[GGA-PBEsol] TaMo₇ (space group C2/m): density of states within about 0.2 eV of the Fermi energy = 0.547 states/eV per atom
[r2SCAN meta-GGA] InTe (space group Fm-3m), +1% biaxial strain in the (001) plane, other dimensions held: density of states within about 0.2 eV of the Fermi energy = 0.482 states/eV per atom, elastic strain energy = 1.880 meV per atom, average in-plane normal stress (+ tensile, − compressive) = 0.924 GPa
[GGA-PBEsol] Ge₇C (space group P-43m): density of states within about 0.2 eV of the Fermi energy = 0.096 states/eV per atom
[r2SCAN meta-GGA] AlB2-type NbB₂, +1.5% [1-100] uniaxial strain, lateral dimensions fixed: density of states within about 0.2 eV of the Fermi energy = 0.328 states/eV per atom, mean Fermi velocity ⟨vF⟩ = 8.409 10⁵ m/s, elastic strain energy = 3.958 meV per atom, uniaxial stress (tension positive) = 8.881 GPa
[GGA-PBEsol] MgSnAs2 (space group R3m), -3% uniaxial strain along [0001] (remark: doubtful): density of states within about 0.2 eV of the Fermi energy = 0.064 states/eV per atom
[GGA-PBEsol] NiSi (space group Pmmn), under uniaxial strain of -2.4% in the [010] direction: density of states within about 0.2 eV of the Fermi energy = 0.283 states/eV per atom, mean Fermi velocity ⟨vF⟩ = 5.755 10⁵ m/s, elastic strain energy = 1.078 meV per atom, uniaxial stress (tension positive) = -1.111 GPa
[LAK] Ag₅AuIn₂ (space group C222), under uniaxial strain of +0.8% in the [010] direction (remark: doubtful: the k-mesh, or the interpolation on it, may be too coarse): density of states within about 0.2 eV of the Fermi energy = 0.281 states/eV per atom
[r2SCAN meta-GGA] MgAl₂ (space group P-3m1): density of states within about 0.2 eV of the Fermi energy = 0.338 states/eV per atom, mean Fermi velocity ⟨vF⟩ = 12.18 10⁵ m/s
[GGA-PBE] YGa3 (space group Pm-3m), on the lattice of YAl3: density of states within about 0.2 eV of the Fermi energy = 0.406 states/eV per atom, mean Fermi velocity ⟨vF⟩ = 7.624 10⁵ m/s, isotropic shear modulus μ (Hill approximation) = 39.68 GPa, VRH Young's modulus = 100.3 GPa, single-crystal elastic constant C11 = 122.7 GPa, single-crystal elastic constant C12 = 45.22 GPa
[GGA-PBEsol] Se (space group Pm-3m): density of states within about 0.2 eV of the Fermi energy = 0.496 states/eV per atom, mean Fermi velocity ⟨vF⟩ = 15.86 10⁵ m/s
[r2SCAN+rVV10] NbAlB₄ (space group Pmmm), (100)-plane biaxial strain: +2.4%, cell clamped out of plane: density of states within about 0.2 eV of the Fermi energy = 0.213 states/eV per atom
[GGA-PBEsol] In₂TeSe (space group P4/mmm) (remark: doubtful): density of states within about 0.2 eV of the Fermi energy = 0.495 states/eV per atom, mean Fermi velocity ⟨vF⟩ = 7.017 10⁵ m/s
[GGA-PBE] CoRh (space group P4/mmm): density of states within about 0.2 eV of the Fermi energy = 1.240 states/eV per atom, electron spin polarization in an energy window around EF = -30.31 %, highest spin magnetic moment among all atomic sites = 1.858 Bohr magnetons
[GGA-PBEsol] LiAg₂Cd (space group Fm-3m): density of states within about 0.2 eV of the Fermi energy = 0.300 states/eV per atom, mean Fermi velocity ⟨vF⟩ = 11.84 10⁵ m/s, isotropic shear modulus μ (Hill approximation) = 11.90 GPa, VRH Young's modulus = 33.89 GPa, single-crystal elastic constant C11 = 74.98 GPa, single-crystal elastic constant C12 = 74.56 GPa
[DFT-LDA] WTe₂, two-dimensional structure: density of states within about 0.2 eV of the Fermi energy = 0.172 states/eV per atom
[GGA-PBE] MnFePt₆ (space group P4/mmm): density of states within about 0.2 eV of the Fermi energy = 0.789 states/eV per atom, electron spin polarization in an energy window around EF = 2.70 %, highest spin magnetic moment among all atomic sites = 3.775 Bohr magnetons
[revPBE] Ti₄HgPbC₂ (space group P-6m2), +0.5% biaxial strain parallel to (11-20): density of states within about 0.2 eV of the Fermi energy = 0.395 states/eV per atom
[r2SCAN meta-GGA] GdHgPb (space group P6₃/mmc) (remark: doubtful): density of states within about 0.2 eV of the Fermi energy = 0.395 states/eV per atom, electron spin polarization in an energy window around EF = -7.57 %
[RPBE] NbW₂Mo (space group Pmmm), shear strain of +3.38% between the [100] and [001] directions: density of states within about 0.2 eV of the Fermi energy = 0.434 states/eV per atom, mean Fermi velocity ⟨vF⟩ = 7.322 10⁵ m/s, elastic strain energy = 5.225 meV per atom, stress in shear = 3.026 GPa
[GGA-PBEsol] MgAg₆ (space group I4/mmm), +1% [100] uniaxial strain, lateral dimensions fixed: density of states within about 0.2 eV of the Fermi energy = 0.283 states/eV per atom, elastic strain energy = 0.633 meV per atom, uniaxial stress (tension positive) = 1.187 GPa
[GGA-PBEsol] Hf₃Zr₂C₅ (space group R-3m): density of states within about 0.2 eV of the Fermi energy = 0.148 states/eV per atom
[BLYP] CoNiB (space group Ima2): density of states within about 0.2 eV of the Fermi energy = 1.158 states/eV per atom, electron spin polarization in an energy window around EF = -47.31 %, highest spin magnetic moment among all atomic sites = 0.615 Bohr magnetons
[MS2] MgAu₂SnSe₄ (space group C2/m): density of states within about 0.2 eV of the Fermi energy = 0.340 states/eV per atom
[r2SCAN meta-GGA] SrFeNSe2 (space group P4/mmm): density of states within about 0.2 eV of the Fermi energy = 0.385 states/eV per atom, electron spin polarization in an energy window around EF = 45.85 %, highest spin magnetic moment among all atomic sites = 2.049 Bohr magnetons
[revPBE] Fe3Ge (space group Pm-3m): density of states within about 0.2 eV of the Fermi energy = 0.761 states/eV per atom, mean Fermi velocity ⟨vF⟩ = 2.859 10⁵ m/s, electron spin polarization in an energy window around EF = -24.38 %, highest spin magnetic moment among all atomic sites = 2.329 Bohr magnetons; vs experimental value: ordered moment 2.2 μB (for Fe, by magnetisation measurements)
[GGA-PBEsol] B1 ZrN: density of states within about 0.2 eV of the Fermi energy = 0.323 states/eV per atom, mean Fermi velocity ⟨vF⟩ = 10.43 10⁵ m/s, isotropic shear modulus μ (Hill approximation) = 165.1 GPa, VRH Young's modulus = 411.8 GPa, single-crystal elastic constant C11 = 598.2 GPa, single-crystal elastic constant C12 = 108.2 GPa; vs experimental value: shear modulus 159 GPa (NaCl type), Young's modulus 510 GPa (fcc), C11 471 GPa (rock salt), C12 88 GPa (rock salt)
[GGA-PBE] SnCd₂Se₃ (space group I4/mmm), -2.4% biaxial strain parallel to (100): density of states within about 0.2 eV of the Fermi energy = 0.171 states/eV per atom, elastic strain energy = 8.764 meV per atom, average in-plane normal stress (+ tensile, − compressive) = -2.254 GPa
[GGA-PBE] HfVNbN3 (space group Imm2), on the lattice of HfTiNbN3: density of states within about 0.2 eV of the Fermi energy = 0.451 states/eV per atom
[GGA-PBE] Fe₂Co₂PtNi₃ (space group Pmm2): density of states within about 0.2 eV of the Fermi energy = 0.742 states/eV per atom, electron spin polarization in an energy window around EF = -58.16 %, highest spin magnetic moment among all atomic sites = 2.981 Bohr magnetons
[AM05] InGa₂SbBi₂ (space group P3m1), -0.75% biaxial strain parallel to (0001): density of states within about 0.2 eV of the Fermi energy = 0.072 states/eV per atom
[GGA-PBEsol] Co₂FeCd (space group P4/mmm): density of states within about 0.2 eV of the Fermi energy = 0.883 states/eV per atom, mean Fermi velocity ⟨vF⟩ = 2.516 10⁵ m/s, electron spin polarization in an energy window around EF = -47.03 %, highest spin magnetic moment among all atomic sites = 2.592 Bohr magnetons
[optB88-vdW] CrTiNbN₃ (space group P3m1), -3% biaxial strain parallel to (0001): density of states within about 0.2 eV of the Fermi energy = 0.408 states/eV per atom, electron spin polarization in an energy window around EF = -2.75 %, highest spin magnetic moment among all atomic sites = 2.165 Bohr magnetons